First-principles data

With DFT (r2SCAN), we obtain for pyrochlore yttrium pyrogermanate a G of 124 GPa and a Young's modulus of elasticity of 312 GPa.
With DFT-PBEsol, we obtain for Ir2Ga2Si (P-3m1) a magnetic moment per atom of 0.00 Bohr magnetons per atom.
Calculations on CuCr5S8 (F-43m) with r2SCAN, with independent particles yield a k (film, λ = 365 nm) of 1.59 and a film n at 365 nm of 2.71.
With G0W0 with spin-orbit coupling, we obtain for Mg4TeSe3 (R3m) a calculated E_g of 3.12 eV.
With DFT (r2SCAN), we obtain for tantalum monosulfide (TaS) (P-6m2) a difference in reflectivity between polarization directions at a wavelength of 633 nm of 23 points.
With Boltzmann equation in r2SCAN, we obtain for GaAl3As4 (I-42m) (temperature: 300) a directionally averaged lattice contribution to the thermal conductivity at 300 K (DFT, r2SCAN) of 47.2 W/mK, a lattice thermal conductivity along the least conductive direction at 300 K (BTE, r2SCAN) of 46.13 W/mK, a max-to-min anisotropy ratio of the phonon thermal conductivity at 300 K from r²SCAN BTE calculations of 1.04, a mean ratio of phonon line width to phonon frequency at 300 K (DFT-BTE, r2SCAN) of 0.30 % and an off-diagonal fraction κ_OD/κ_L at 300 K (BTE, r2SCAN) of 0.00 %.
With r2SCAN+rVV10, we obtain for NiPtS2Cl2 (R-3m) a bulk modulus K of 39 GPa.
With PBE0, we obtain for BaMg4SnBi2 (R-3m) a calculated minimum direct band gap of 1.43 eV, a ρ_calc of 5.17 g/cc and a ΔE vs. competing phases of -1 meV atom⁻¹.
Calculations on Si3B11 (Cm) (spin-orbit: if heavy) with isotropic Eliashberg theory in r2SCAN yield a superconducting transition temperature from isotropic Eliashberg theory of 5.2 K.
Calculations on Mg2Ti2KrF14 (P-1) with DFT (r2SCAN) yield a formation energy per atom of -3.18 eV per atom.
Calculations on In(TeO3)F (P21/c) with DFT (r2SCAN) yield a G of 22 GPa and a Young's modulus of elasticity of 55 GPa.
Calculations on GeWO4 (P-421m) with r2SCANh yield a calculated E_g of 1.00 eV.
Calculations on Tm2BeB3C2 (Pmc21) with DFT (r2SCAN) (remark: 4f moments left out) yield a magnetic moment per atom of 0.00 Bohr magnetons per atom.
With PBEsol, with HSE06's band energies, we obtain for AgAlSi2AsP3 (P1) (carriers: holes) a μ_h (best axis, full matrix elements) of 120 cm²/(V s), a weighted hole mobility μ(m*_DOS/m_e)^(3/2) of 87 cm²/(V s), a momentum scattering time of holes of 22 fs, an abs(S) at n_h = 10¹⁸ cm⁻³ (same model) of 550 μV K⁻¹ and a m*_DOS,h (HSE06 bands) of 1.32 m_e.
Calculations on zirconium titanate (ZrTiO4) (C2/c) with r2SCAN+rVV10 yield a magnetic moment per atom of 0.00 Bohr magnetons per atom.
Calculations on Sc6C2O2N (C2/m) with DFT-PBEsol yield a V/N of 12.7 Å^3/atom.
With hybrid DFT (HSE06), we obtain for KTiTaO5 (Pnma) a V/N of 14.2 Å^3/atom.
Calculations on Cu2In3Al (P4/nmm) with DFT (r2SCAN) yield a ρ_calc of 7.10 g/cc, a ΔE vs. competing phases of 38 meV atom⁻¹, an energy of cohesion of 3.18 eV per atom and a D(E_F) of 0.29 per eV per atom.
Calculations on Zn3In3Sn2P6 (I-43m) with DFT (r2SCAN) yield a ρ_calc of 4.84 g/cc, a ΔE vs. competing phases of 198 meV atom⁻¹ and an energy of cohesion of 2.84 eV per atom.
Calculations on SrPt2AuB (P4mm) with DFT (r2SCAN) yield an intrinsic resistivity at 300 K of 9.4 μΩ cm.
With r2SCAN+rVV10, we obtain for LiAsSe2 (Pm) a calculated E_g of 0.38 eV. In the lab, LiAsSe2 (Cc) shows a band gap of 1.06 eV (powder).
Calculations on cubic boron arsenide (F-43m) (carriers: both) with PBEsol, with HSE06's band energies yield a mobility of electrons along the most favourable axis, calculated with full matrix elements of 1600 cm²/(V s), an electron mobility weighted by the density-of-states effective mass to the power 3/2 of 2100 cm²/(V s), an electron transport relaxation time τ_e of 270 fs, a magnitude of the Seebeck coefficient at an electron concentration of 10¹⁸ cm⁻³ in that model of 450 μV K⁻¹, a share of electron resistivity from LA and TA phonon scattering (nearest 5%) of 75 % and an electron density-of-states effective mass (HSE06) of 1.18 m_e.
Calculations on HgGaAlGeP4 (P21) with hybrid DFT (HSE06) yield a V/N of 21.3 Å^3/atom.
With r2SCAN+U, we obtain for 2H-copper scandium oxide (P63/mmc) (temperature: 300) a κ_L along c at 300 K (r2SCAN+U, phonon BTE) of 37.42 W/mK.
With DFT (r2SCAN), we obtain for LiLaZn12 (Fm-3c) a formation energy per atom of -0.29 eV per atom.
With hybrid DFT (HSE06), we obtain for Cu2InBS4 (I-4) a magnetic moment per atom of 0.00 Bohr magnetons per atom.
Calculations on Mg2HgZn2Se5 (I-4m2) with hybrid DFT (HSE06) yield a calculated E_g of 1.92 eV.
With DFT (r2SCAN), we obtain for SrCoSi3 (I4mm) (spin-orbit: if heavy) a lowest principal value of ρ_e-ph at 300 K from r2SCAN with any correction for spin-orbit interaction of 23.38 μΩ cm, a ratio of worst-direction to best-direction resistivity in r2SCAN, after any SOC correction of 1.39, a phonon-limited electrical resistivity at 77 K from the Ziman formula of 3.03 μΩ cm, a temperature coefficient of the phonon-limited resistivity at 300 K (r2SCAN, with any spin-orbit correction) of 0.390 % per K, an electron transport relaxation time τ_tr at 300 K (Drude model, r2SCAN, incl. any SOC correction) of 11.1 fs and a ħω_p (r2SCAN, incl. any SOC correction) of 3.92 eV.
Calculations on Cs2MgHg2Te4 (C2/c) with r2SCAN+rVV10 yield a V/N of 37.8 Å^3/atom.
With DFT-PBEsol, we obtain for TaIrB2 (P-6m2) a V/N of 11.4 Å^3/atom.
With DFT (r2SCAN), we obtain for Yb2Au3Al5 (Cmc21) a ρ_calc of 9.47 g/cc, a ΔE vs. competing phases of 14 meV atom⁻¹, an energy of cohesion of 3.89 eV per atom and a D(E_F) of 0.62 per eV per atom.
With DFT (r2SCAN), we obtain for the (010) surface of LiZr3TaN6 (Fdd2) a surface energy σ of 0.97 J m-2.